orthorhombic Hf$_{4}$CN$_{3}$ [Cmmm] by r²SCAN → mean atomic volume 12 Å³ per atom
rocksalt silver iodide by GW (G₀W₀@PBE) → theoretical bandgap energy 1.3 eV; vs expt.: AgI (phase not stated): band gap = 2.8 eV (298 K)
InGaSbAs [R3m] by PET-OMat-S (machine-learned potential) → frequency of the lowest Γ-point optical mode (negative values denote imaginary frequencies) 40.38 cm^-1
rutile titanium dioxide by PBE → mean atomic volume 11 Å³ per atom; vs expt.: volume = 10.39 Å³/atom (300 K, diffraction)
trigonal AuIn$_{2}$ [P$\bar{3}$m1] by PBEsol → electronic density of states near the Fermi level (within about 0.2 eV) 0.354 states/eV per atom, average band velocity magnitude at E$_{F}$ 11.24 10⁵ m/s
trigonal ordered In$_{0.25}$Ga$_{0.75}$Se$_{0.75}$S$_{0.25}$ [P3m1], uniaxial ε_[0001] = +1.5%, ε$_{⊥}$ = 0 by PBE0 → theoretical bandgap energy 2.4 eV
cubic TaVCo$_{4}$ [F$\bar{4}$3m], -1.2% uniaxial strain parallel to [001] by PBEsol → density 11.20 g/cm³, mean nearest-neighbour (NN) spacing 2.421 Å, shortest center-to-vertex distance in the V coordination polyhedron 2.679 Å, longest V bond length in the first coordination shell 2.824 Å, ⟨ε$_{⊥}$⟩ 0.393 %
trigonal ordered Cd$_{0.5}$Zn$_{0.5}$S$_{0.5}$Se$_{0.5}$ [P3m1] by PBE → density 4.835 g/cm³, mean nearest-neighbour (NN) spacing 2.441 Å, lattice constant a 4.118 Å, c-axis lattice parameter 6.755 Å, average nearest-neighbor distance at the 4-coordinate Zn site 2.471 Å